Calculations on LiCd₂GaTe₄ [No. 121] with DFT-r2SCAN yield a polycrystalline shear modulus in the Voigt-Reuss-Hill approximation of 14.53 GPa, a VRH-averaged elastic modulus E of 38.24 GPa, an elastic stiffness c11 of 47.17 GPa, an elastic stiffness c12 of 26.32 GPa and an elastic stiffness c13 of 29.68 GPa. With DFT-PBEsol, we obtain for ordered InP₀.₆As₀.₄ [No. 5] a calculated electronic band gap of 0.2 eV. As measured, InP0.6As0.4 (alloy, F-43m) has a band gap of 0.93 eV (film, 4 K, photoluminescence). Calculations on rutile TaO₂ [No. 136] with SevenNet-0 (machine-learned potential) yield a mean atomic volume of 12 A^3/atom. In the lab, TaO2 (I41/a) shows a volume of 11.31 Å³/atom (diffraction). Calculations on c-BN (-2% biaxial strain in the (111) plane) with DFT (LDA) yield a calculated Eg (direct) of 8.495 eV. Experimentally, BN (hexagonal (h-BN), P63/mmc) has a smallest direct gap of 6.4 eV (film, 300 K, photocurrent spectroscopy). Calculations on K2PdSe2 [Cmc21] with PET-OMat-S (machine-learned potential) yield a formation enthalpy of -0.9 eV per atom. Calculations on CoAgCu₅ [No. 160] with DFT-r2SCAN yield an electronic DOS in a window of about ±0.2 eV centered on the Fermi energy of 0.401 states/eV per atom, a DOS spin polarization near EF of -30.02 % and a largest atomic spin magnetic moment of 1.998 μB. Calculations on TlCrO₂Cl₂ [No. 25] (spins ferromagnetic) with rVV10 (remark: doubtful: the gap is so narrow that the bands may be crossed or inverted) yield a calculated electronic band gap of 0.0 eV. Calculations on CH₆BF₄N₃ [No. 160] with HSE06+D3 yield a mean atomic volume of 9 A^3/atom. In experiments on it, the volume is 9.73 Å³/atom (diffraction). With DFT (LDA), we obtain for CaO₂ [No. 139] a mean atomic volume of 11 A^3/atom. Calculations on BaSrBiSbO₆ [No. 216] with DFT-HSE06 yield a calculated Eg (direct) of 4.067 eV. With DFT-PBEsol, we obtain for Na₂H₂Te [No. 15] a bulk modulus of 20 GPa. Calculations on Y₂Co₆Al₃B [No. 187] with DFT-r2SCAN yield an electronic DOS in a window of about ±0.4 eV centered on the Fermi energy of 0.678 states/eV per atom. With r2SCAN+rVV10, we obtain for C2H8FN4O4P [Cc] (-1% uniaxial strain along [001]) a mean atomic volume of 9 A^3/atom. Experimentally, unstrained C2H8FN4O4P (Cc) has a volume of 9.40 Å³/atom (120 K, diffraction). Calculations on TaB₁₂ [No. 225] with DFT-r2SCAN yield an electronic DOS in a window of about ±0.4 eV centered on the Fermi energy of 0.120 states/eV per atom, a polycrystalline shear modulus in the Voigt-Reuss-Hill approximation of 183.4 GPa, a VRH-averaged elastic modulus E of 441.9 GPa, an elastic stiffness c11 of 397.3 GPa, an elastic stiffness c12 of 175.1 GPa and an elastic stiffness c44 of 256.7 GPa. Calculations on CrFeH [Pmma] with LAK yield an electronic DOS in a window of about ±0.2 eV centered on the Fermi energy of 0.708 states/eV per atom. Calculations on MoRuGe [No. 187] with MACE-MPA-0 (machine-learned potential) yield a polycrystalline shear modulus in the Voigt-Reuss-Hill approximation of 62.84 GPa, a VRH-averaged elastic modulus E of 176.4 GPa, an elastic stiffness c11 of 441.6 GPa, an elastic stiffness c12 of 350.4 GPa, an elastic stiffness c13 of 171.5 GPa and an elastic stiffness c33 of 481.0 GPa. Calculations on WSnS₂Se₂ [No. 164] with r2SCAN+rVV10 yield a mean atomic volume of 22 A^3/atom. Calculations on CdGeIn₂O₅ [No. 156] (on the lattice of CdGeGa2O5) with r2SCAN+rVV10 yield a calculated electronic band gap of 0.7 eV. Calculations on tetragonal TiRh with HSE12s (remark: doubtful: the average over energy may be far from the value at the Fermi level itself, and can even change the other way) yield an electronic DOS in a window of about ±0.2 eV centered on the Fermi energy of 0.780 states/eV per atom. Calculations on W3Mo3Ni2 [P4mm] with MS0 yield a mean atomic volume of 14 A^3/atom. With SevenNet-l3i5 (machine-learned potential), we obtain for Fe₂Pt₃Pd₇ [No. 12] (on the lattice of Fe2Pt3Ni7) a bulk modulus of 597 GPa. With DFT-PBEsol, we obtain for Y₃Cd₄Al₂ [No. 12] (remark: without LO-TO splitting) a highest-frequency Γ mode without LO–TO splitting of 272 1/cm. With MS2, we obtain for IrNi₂Si₆ [No. 139] an electronic DOS in a window of about ±0.2 eV centered on the Fermi energy of 0.161 states/eV per atom. Calculations on Fe2NiP [I-4] with DFT-PBE yield a magnetization M of 0.9 μB per atom.